## CuInW2O8 (space group C2/c)
GGA-PBEsol results
ΔHf: -1.85 eV/atom

## orthorhombic BaSrBr2I2 (space group #74)
GGA-PBEsol results
ΔHf: -2.16 eV/atom

## trigonal Ba2Ni3 (space group #164)
MS2 results
remark: doubtful: it includes the strain energy of another functional's geometry
ΔHf: 0.06 eV/atom

## orthorhombic HfPdGeSi (space group #31)
GGA-PBEsol results
lowest zone-center optical phonon frequency (negative if imaginary): 76.34 cm^-1

## Cs3SO4H (space group P-43m), on the lattice of Cs3SO4F
HSE06 hybrid DFT results
mean NN distance: 2.151 Å
avg. NN distance at the H site (6 neighbors): 2.989 Å

## tetragonal BeZn2CdSe4 (space group #111)
MACE-MPA-0 (machine-learned potential) results
K0: 57 GPa

## cubic RuCu2Al (space group #216)
GGA-PBEsol results
remark: without LO-TO splitting
maximum zone-center phonon frequency (no LO-TO splitting): 315 cm^-1

## Au3Tl2InO6 (space group C2/m)
GGA-PBEsol results
remark: without LO-TO splitting
maximum zone-center phonon frequency (no LO-TO splitting): 585 cm^-1

## orthorhombic BaCa3ZnAg (space group #44)
r2SCAN meta-GGA results
DOS near EF (about ±0.4 eV): 0.836 states/eV per atom
largest normal-mode wavenumber at the simulation cell's Brillouin-zone center: 180.0 cm^-1
mixing enthalpy with respect to P4mm BaCa3Zn2 and P4mm BaCa3Ag2: 5.786 meV atom⁻¹

## cubic NbOsAs (space group #216), same cell size and shape as NbOsSb
HSE06 hybrid DFT results
computed minimum direct energy gap: 1.441 eV

## trigonal BaZrP2O8 (space group #164)
GGA-PBEsol results
ΔHf: -2.94 eV/atom

## rhombohedral Rb4NaH5 (space group #166)
PET-MAD-S 1.6+D3(BJ) (machine-learned potential) results
lowest zone-center optical phonon frequency (negative if imaginary): 39.04 cm^-1

## monoclinic Ir2Bi2SeS (space group #4)
GGA-PBEsol results
K0: 140 GPa

## chalcopyrite MgSiP2 (space group I-42d), -1.5% uniaxial strain along [001]
WC results
elastic strain energy: 0.399 meV atom⁻¹
tension-positive uniaxial stress: -0.398 GPa

## MgAlSiN3 (space group P21)
r2SCAN meta-GGA results
directionally averaged hole effective mass (harmonic mean): 1.433 m₀

## tetragonal MgCuIn (space group #107)
GGA-PBEsol results
ρλ along the c-axis: 32.80 10⁻¹⁶ Ω m²

## NbMo2 (space group Fd-3m)
OFR2 results
DOS near EF (about ±0.4 eV): 1.057 states/eV per atom

## orthorhombic CrMo2Co6Zn3 (space group #65)
GGA-PBEsol results
ΔHf: -0.03 eV/atom

## wurtzite MgTe (space group P63mc)
GGA-PBEsol results
lowest zone-center optical phonon frequency (negative if imaginary): 36.36 cm^-1
average κL at 300 K: 8.319 W/mK
phonon thermal conductivity κph in the plane normal to c at 300 K: 7.864 W/mK
lattice contribution to the c-axis thermal conductivity at 300 K: 9.227 W/mK
average κL at 300 K (isotopically pure): 8.549 W/mK

## β-GaSe (space group P63/mmc)
DSH results
computed minimum direct energy gap: 2.252 eV
measured: smallest direct gap = 1.97 eV (powder, diffuse reflectance)

## chalcopyrite CdSiAs2 (space group I-42d)
r2SCAN meta-GGA results
ΔHf: -0.20 eV/atom
measured: formation enthalpy = -74.5 kJ/mol

## Ca6Al2N (space group C2/m)
GGA-PBEsol results
remark: without LO-TO splitting
maximum zone-center phonon frequency (no LO-TO splitting): 387 cm^-1

## orthorhombic MgPb2S3 (space group #71)
r2SCAN+rVV10+SOC results
remark: doubtful: it includes the strain energy of another functional's geometry
ΔHf: -0.93 eV/atom

## tetragonal LaAgOSe (space group #129)
r2SCAN+D3(BJ)-ATM results
lowest zone-center optical phonon frequency (negative if imaginary): 44.19 cm^-1
average high-frequency dielectric constant: 6.751
n∞ (orientational average): 2.598